First-principles data

- rhenium pentachloride (P2_1/c, monoclinic): r2SCAN+rVV10 V/N 24.3 Å³ per atom
- Ti5PdZn6 (Immm): r2SCAN meta-GGA V/N 15.1 Å³ per atom
- Mn4Cu3EuO12 (Im-3, cubic): r2SCAN+U V/N 9.6 Å³ per atom
- KTlSn2Cl6 (C2/c): r2SCAN+rVV10 V/N 29.1 Å³ per atom
- AlPd5Hf (P4/mmm, tetragonal): r2SCAN meta-GGA V/N 15.9 Å³ per atom
- iron(III) tantalate (Pnc2, orthorhombic): r2SCAN+U V/N 10.9 Å³ per atom
- SnPt2Sc (Pmmn, orthorhombic): r2SCAN meta-GGA V/N 17.5 Å³ per atom [expt.: SnPt2Sc (Fm-3m): volume = 17.28 Å³/atom (diffraction)]
- Mn4V3Nb (Pmmm, orthorhombic): r2SCAN meta-GGA V/N 13.8 Å³ per atom
- BiFeF6 (R-3): r2SCAN+U V/N 15.2 Å³ per atom
- PdMnSc2 (P4/mmm, tetragonal): r2SCAN meta-GGA V/N 18.4 Å³ per atom
- CsLaCu2P2 (P-3m1): r2SCAN meta-GGA V/N 23.4 Å³ per atom
- ZnAuNbTa (Cmm2, orthorhombic): r2SCAN meta-GGA V/N 16.8 Å³ per atom
- Sn4Co4La3 (C2/m, monoclinic): r2SCAN meta-GGA V/N 23.8 Å³ per atom
- HfCu2BaS4 (I222, orthorhombic): r2SCAN meta-GGA V/N 24.1 Å³ per atom
- Fe3Tl6Br14 (P1, triclinic): r2SCAN+U+rVV10 V/N 32.5 Å³ per atom
- Na2RbGe2Br7 (Imm2, orthorhombic): r2SCAN+rVV10 V/N 30.1 Å³ per atom